First-principles data

| formula | space group | method | result | measured |
|---|---|---|---|---|
| MnP-type nickel monosilicide | - | r²SCAN+D4 | a-axis lattice constant 5.088 Å; unit-cell edge length b 3.344 Å; cell length c 5.534 Å | a = 5.173, b = 3.338, c = 5.605 Å (diffraction, on the paper's own axes) |
| strontium metatantalate (SrTa$_{2}$O$_{6}$) | No. 62 | PBE+D3 | a-axis lattice constant 11.079 Å; unit-cell edge length b 7.653 Å; cell length c 5.623 Å | a = 11.013, b = 7.632, c = 5.621 Å (diffraction, on the paper's own axes) |
| trirutile cobalt tantalate | - | DFT-LDA | a-axis lattice constant 4.706 Å; cell length c 8.881 Å | a = 4.736, c = 9.171 Å (powder, neutron diffraction) |
| matlockite-type bismuth oxyiodide | - | LAK | a-axis lattice constant 4.067 Å; cell length c 9.677 Å | a = 4.018, c = 9.168 Å (tetragonal) |